Simulation summary

| Compound | Space group | Method | Average volume per atom [A^3/atom] | experimental value |
|---|---|---|---|---|
| MgBr2 | Pnma | r²SCAN+rVV10 | 26.1 | - |
| Re2Si | P63/mmc | r²SCAN | 14.1 | - |
| KPb2Br5 | #140 | r²SCAN+rVV10 | 30.8 | - |
| LaAlSi2 | #164 | r²SCAN | 21.7 | volume = 21.80 Å³/atom (diffraction) |
| hafnium monosilicide | #63 | r²SCAN | 16.9 | HfSi (Pnma): volume = 16.97 Å³/atom (diffraction) |
| CsSbSCl2 | #8 | r²SCAN+rVV10 | 32.8 | - |
| NaAlSi2S6 | #9 | r²SCAN | 23.3 | - |
| Ag2TiCl6 | #162 | r²SCAN+rVV10 | 22.2 | - |
| CaMg2Pd | #63 | r²SCAN | 23.1 | - |
| CaGa2I4 | #12 | r²SCAN+rVV10 | 35.7 | - |
| Ba5Sn3 | #140 | r²SCAN | 44.1 | volume = 42.66 Å³/atom (diffraction) |
| La7Lu | #225 | r²SCAN+rVV10 | 35.0 | - |